formula, symmetry, case, observed, theory, atomic volume [Å³/atom]
monoclinic CSi₆Sn, "Cm, no. 8", -, -, HSE06 hybrid DFT, 19
rhombohedral Se₂Zr, "R3̄m, no. 166", -, -, r²SCAN+rVV10, 26
orthorhombic SSeTe₄Zn₆, "I222, no. 23", -, -, DFT (PBEsol), 23
ilmenite-type CdO₃Sn, -, "(101̄0) biaxial strain, ε = -1.2%", -, DFT-LDA, 12
tetragonal As₅BGa₄, "I4̄m2, no. 119", -, -, PET-OMat-S+D3(BJ) (machine-learned potential), 21
tetragonal InMnSn, "P4/nmm, no. 129", -, -, r2SCAN meta-GGA, 22
orthorhombic AuTa₅, "Cmmm, no. 65", -, -, r2SCAN meta-GGA, 18
orthorhombic Cu₂S₃Sn, "Imm2, no. 44", pressure: 3 GPa, Cu2S3Sn (Cc) at ambient pressure: volume 20.11 Å³/atom (diffraction), r²SCAN+SOC, 19